In experiments on Ba3GeS5 (Pnma), a = 12.053, b = 9.55, c = 8.598 Å (296 K, diffraction, on the paper's own axes). Ba<sub>3</sub>GeS<sub>5</sub> (Pnma, No. 62) was studied in SCAN, where its cell length a equals 12.087 Å, its unit cell dimension b equals 9.588 Å and its c equals 8.655 Å.

Experimentally, SnTe (Fm-3m) has a bulk modulus of 42 GPa (rock-salt). Within revPBE, rock-salt tin telluride (Fm-3m, No. 225) is found to have an incompressibility of 37 GPa.

Within revPBE+D3, CsPbI2Br (Pnma) is found to have a ΔE<sub>f</sub> of -1.1 eV/atom.

As measured, Y5Pb3 (P63/mcm) has a formation enthalpy of -519 kJ/mol (give or take 0.037, by direct synthesis calorimetry). Within revTPSS, Y<sub>5</sub>Pb<sub>3</sub> (P6<sub>3</sub>/mcm, No. 193) is found to have a ΔE<sub>f</sub> of -0.7 eV/atom.

Within PBE0, AgVO<sub>2</sub>(IO<sub>3</sub>)<sub>2</sub> (Pccn, No. 56) (r²SCAN-relaxed geometry) is found to have a calculated minimum direct band gap of 3.48 eV.

Experimentally, CuInTe2 (I-42d) has a = 6.17 Å (chalcopyrite, 300 K). chalcopyrite copper indium telluride was studied in HSE06+D3, where its cell length a equals 6.137 Å and its c equals 12.307 Å.

Measurements on Pd (Fm-3m) find a C44 of 71.73 GPa (single crystal, 300 K). fcc palladium was studied in vdW-DF-cx, where its C33 equals 235 GPa, its C44 equals 76.5 GPa and its C66 equals 76.5 GPa.

chromium germanium carbide MAX phase was studied in revTPSS, where its volume per atom equals 11 Å3/atom.

Experimentally, CsAu (Pm-3m) has a volume of 38.60 Å³/atom (293 K, diffraction). Within RPBE, CsCl-type cesium auride (Pm-3m, No. 221) is found to have a volume per atom of 49 Å3/atom.

In the lab, CrN (Fm-3m) shows an ordered moment of 2.4 μB (for Cr, in the orthorhombic phase below the Néel point, by neutron diffraction). cubic chromium nitride was studied in PBE+D3, where its site-resolved spin magnetic moment of Cr equals 1.99 μB.

calcite-type GaBO3 (R-3c) was studied in BEEF-vdW, where its ΔE<sub>f</sub> equals -2.1 eV/atom.

Experiment gives Sr4V2O4(Se2O5)(SeO3)4 (Fdd2) a = 12.158, b = 25.161 Å (single crystal, 296 K, single-crystal X-ray diffraction, on the paper's own axes). Sr4V2O4(Se2O5)(SeO3)4 (Fdd2) was studied in DFT (r2SCAN), where its cell length a equals 12.154 Å and its c equals 12.891 Å.

Experiment gives CoBr2 (P-3m1) a = 3.7, c = 6.13 Å (CdI2 type (C6)). Within rev-vdW-DF2, CdI2-type cobalt(II) bromide is found to have a cell length a of 3.692 Å and a c of 6.002 Å.

When KYbSiS4 (P21) is measured, the volume is 24.10 Å³/atom (298 K, diffraction). Within DFT (PBEsol), KYbSiS<sub>4</sub> (P2<sub>1</sub>, No. 4) is found to have a volume per atom of 24 Å3/atom.

Measurements on Cu2GeS3 (Cc) find a formation enthalpy of -213.7 kJ/mol (298 K, EMF with Cu4RbCl3I2 solid electrolyte). monoclinic copper germanium sulfide was studied in r²SCAN+D4, where its ΔE<sub>f</sub> equals -0.4 eV/atom.

Experimentally, Co2TiAl (Fm-3m) has a = 5.847 Å (L2_1 (Heusler)). Heusler Co2TiAl (Fm-3m) was studied in DFT (LDA), where its cell length a equals 5.697 Å.

Experimentally, Co2VGa (Fm-3m) has a formation enthalpy of -113.6 kJ/mol (powder, 298 K, high-temperature direct synthesis calorimetry). full-Heusler Co<sub>2</sub>VGa was studied in r²SCAN+D4, where its ΔE<sub>f</sub> equals -0.3 eV/atom.

When ScFe2 (P63/mmc) is measured, a = 4.953, c = 8.093 Å (C14 MgZn2 type, polycrystal, X-ray diffraction). Within DFT (r2SCAN), C14 ScFe<sub>2</sub> is found to have a cell length a of 4.984 Å and a c of 8.129 Å.

Within MS2, tetrahedrite Cu<sub>12</sub>Sb<sub>4</sub>S<sub>13</sub> is found to have a net spin moment of 0.1 μ_B/atom.

When LiLuF4 (I41/a) is measured, a = 5.132, c = 10.59 Å (scheelite type). scheelite-type lithium lutetium fluoride was studied in hybrid DFT (HSE06), where its cell length a equals 5.139 Å and its c equals 10.572 Å.

Within r²SCAN+rVV10, scheelite-type BaMoO4 (I41/a) (remark: the highest polar mode's) is found to have a ν<sub>TO</sub>(Γ) of 817 cm-1.

Experiment gives YS (Fm-3m) a C44 of 30 GPa. B1 yttrium monosulfide was studied in hybrid DFT (HSE06), where its C33 equals 244 GPa, its C44 equals 25.6 GPa and its C66 equals 25.6 GPa.

Experimentally, CaZn2N2 (P-3m1) has a = 3.464, c = 6.01 Å (powder X-ray diffraction). Within revPBE+D3, CaZn2N2 (P-3m1) is found to have a cell length a of 3.426 Å and a c of 5.938 Å.

Within HSEsol, rhombohedral bismuth ferrite is found to have a ΔE<sub>f</sub> of -1.5 eV/atom.